formula  space group  case  method  remark  ionisation energy [eV]  experimental value
tin hydride (Sn₃H)  -  two-dimensional crystal, H → F in the outermost H layer  PBE  doubtful: the k-points may have missed a band edge, or a crossing of bands  6.9  -
ordered GaP₀.₂₅As₀.₇₅  R3m  (11-20) surface, 6.0 Å thin film  PBE  -  5.1  -
orthorhombic cesium lead tribromide  -  (010) surface, 9.1 Å thin film  HSE06  -  6.5  CsPbBr3 (orthorhombic perovskite, Pnma): ionisation energy 5.61 eV (film, UPS)
InScZnO4  R3m  (11-20) surface, 5.1 Å film  r²SCAN  -  5.6  -
KSbS₂  C2/c  (001) surface, 8.8 Å thin film  PBEsol  -  4.6  -
Sc2O3  R-3c  (0001) surface, 9.6 Å film  PBE  -  8.0  -
LiAlS2  P3m1  (11-20) surface, 5.6 Å film  HSE03  -  6.9  -
cerussite (PbCO3)  Pnma  (010) surface, 10.3 Å film  PBEsol  -  6.8  -